InAl2As3 (space group P3m1, #156) | r2SCAN | calculated band gap 1.4 eV
TiSnS2Se2 (space group P2/m, #10) | LDA | density of states within about 0.2 eV of the Fermi level 0.267 states/eV per atom
HfZrTiN3 (space group Imm2), (010) surface, 8.9 Å film | PBE (remark: doubtful: it includes the strain energy of another functional's geometry) | surface energy 1.4 J/m2
open-framework Si (Si24) (space group Cmcm, #63), (001) surface plane, 6.4 Å film, hydrogen-capped | PBE | electron affinity 3.8 eV
3R-InSe | PBE+D3(BJ) | volume 29 Å³/atom
CoPdNi (space group I4mm) | PBE | lattice constant a 2.630 Å | lattice constant c 10.83 Å | density 9.932 g/cm³ | mean distance to the nearest neighbour 2.513 Å | shortest distance between two atoms 2.454 Å
TiBrCl(100) surface (space group P4/nmm, #129), 9.2 Å film | PBE (remark: doubtful: the reference from which the result counts may be unsound) | surface energy 0.1 J/m2
delta-HfN(001) surface, 13.5 Å film | PBE | work function 2.3 eV [expt.: HfN (Fm-3m): work function 3.7 eV]
ordered Cd0.5Zn0.5S (space group P3m1, #156), bismuth substitutional on sulfur (next to 3 Cd and 1 Zn), 1 in 18 | mBJ | largest spin moment on one atom 0.492 μB
YSc4N5 (space group R-3m, #166), carbon substitutional on nitrogen (site 2 of 3), 20% C | PBEsol | lattice constant a 3.225 Å | lattice constant c 40.16 Å | mean distance from the doped site to its 6 nearest neighbours 2.334 Å | change in volume per atom 2.249 %
ordered Ga0.5Al0.5N(11-20) surface (space group P3m1, #156), 6.3 Å film | PBEsol | surface energy 2.1 J/m2
ε-GaTe, freestanding sheet, 3 layers | HSE06@PBE | calculated smallest direct gap 1.514 eV [expt.: GaTe (P63/mmc): smallest direct gap 1.45 eV (film, optical transmission)]
In2GaAs2Sb(11-20) surface (space group P3m1, #156), 4.4 Å film | LDA | electron affinity 3.9 eV
ScAlMgO4 (space group R3m) | PBEsol (remark: doubtful) | hole mass (harmonic mean over directions) 2.017 m_e
SnSiO4 (space group Cmmm), (010) surface, 6.5 Å film | RPBE | calculated smallest direct gap 1.658 eV
LiPF6 (space group R-3, #148), arsenic substitutional on phosphorus, 1 in 4 | LDA (remark: doubtful: it includes the strain energy of another functional's geometry) | substitution energy 3.3 eV
WSeS (space group P3m1, #156), bismuth substitutional on selenium (site 3 of 3), 16.7% Bi | r2SCAN (remark: doubtful) | net spin moment of the cell 0.225 μB | largest spin moment on one atom 0.088 μB
Na3Ag2F5(010) surface (space group Immm, #71), 4.9 Å film | PBE | ionization potential 5.2 eV
PtGe2(110) surface (space group Pnnm, #58), 12.7 Å film | PBEsol | surface energy 1.0 J/m2
ZnPb(110) surface (space group Pm-3m, #221), 7.8 Å film | WC | surface energy 0.6 J/m2
LuNbO4(110) surface (space group I41/amd, #141), 10.1 Å film | PET-OMAD-S (machine-learned potential) | surface energy 0.4 J/m2
PdNi2(101) surface (space group I4/mmm, #139), 12.9 Å film | PBE | magnetic moment 0.6 μB/atom
CdSnPBi (space group R3m, #160) | r2SCAN | density of states within about 0.4 eV of the Fermi level 0.056 states/eV per atom
WCr2P3 (space group P-6m2, #187), lead substitutional on chromium, 1 in 8 | PBEsol | substitution energy 6.4 eV